{"compound": "epsilon-TaN", "space_group": "P-62m, hexagonal", "system": "(10-10) surface plane, 16.5 Å thick film", "method": "AM05", "remark": "doubtful: the k-mesh, or the interpolation on it, may be too coarse", "DOS within ~0.2 eV of EF [states/eV per atom]": 0.248}
{"compound": "BeNi", "system": "(110) film, about 11 Å thick, with Ga for the outermost Be", "method": "optB88-vdW", "work function [eV]": 4.32}
{"compound": "SnGeO4", "system": "(001) slab, approximately 8 Å in thickness, {101}-oriented in the parent tetragonal frame, sulfur in place of the outermost oxygen", "method": "HSE06 hybrid DFT", "computed Eg (direct) [eV]": 1.670}
{"compound": "Sc3InAlN5", "space_group": "Imm2", "system": "(010) surface, 6.7 Å film", "method": "HSE06 hybrid DFT", "CBM depth below vacuum [eV]": 2.45}
{"compound": "Ru2PSb", "space_group": "Pmn2_1, orthorhombic", "system": "(100) surface plane, 9.4 Å thick film", "method": "r2SCAN meta-GGA", "remark": "doubtful: it includes the strain energy of another functional's geometry", "specific surface energy [J/m²]": 1.25}
{"compound": "AlRu2Ti", "space_group": "P4/mmm, tetragonal", "system": "ruthenium-site silver, 25% Ag doping", "method": "r2SCAN meta-GGA", "DOS within ~0.4 eV of EF [states/eV per atom]": 0.342}
{"compound": "Hf4CN3", "space_group": "I4/mmm, tetragonal", "method": "DFT (PBEsol)", "DOS within ~0.4 eV of EF [states/eV per atom]": 0.240}
{"compound": "Ag3Au", "space_group": "R-3m, rhombohedral", "system": "(11-20) surface plane, 4.3 Å thick film", "method": "DFT-LDA", "work function [eV]": 4.68}
{"compound": "GeSb2Te4", "space_group": "R3m", "system": "sheet, 1 layer", "method": "DFT-LDA", "remark": "doubtful", "ionisation energy [eV]": 4.79}
{"compound": "AlGaN2", "space_group": "P3m1, trigonal", "system": "(11-20) surface plane, 9.5 Å thick film", "method": "HSE06@PBE", "CBM depth below vacuum [eV]": 3.22}
{"compound": "zinc-blende GaP", "space_group": "F-43m", "method": "DFT (PBEsol)", "volume [Å³ per atom]": 20.6, "experiment": "volume 20.24 Å³/atom (diffraction)"}
{"compound": "InPt6Sb", "space_group": "P4/mmm, tetragonal", "method": "DFT (PBEsol)", "DOS within ~0.4 eV of EF [states/eV per atom]": 0.444}
{"compound": "1T-SnSe2", "system": "freestanding sheet, 1-layer-thick film", "method": "HSE06 hybrid DFT", "computed energy gap [eV]": 1.42, "experiment": "bulk SnSe2 (P-3m1): band gap 1.0 eV"}
{"compound": "TiPtSi2", "space_group": "Pmn21", "system": "(010) surface, 5.5 Å film", "method": "r2SCAN meta-GGA", "computed energy gap [eV]": 0.00}
{"compound": "GaBAs2", "space_group": "R3m, rhombohedral", "method": "PBE0@PBE", "computed maximum gap around the Fermi energy [eV]": 1.465, "computed energy gap between occupied and unoccupied states [eV]": 1.465}
{"compound": "tetragonal SiS2", "space_group": "I-42d", "system": "(110) surface, 7.6 Å film", "method": "DFT (PBE)", "CBM depth below vacuum [eV]": 4.41}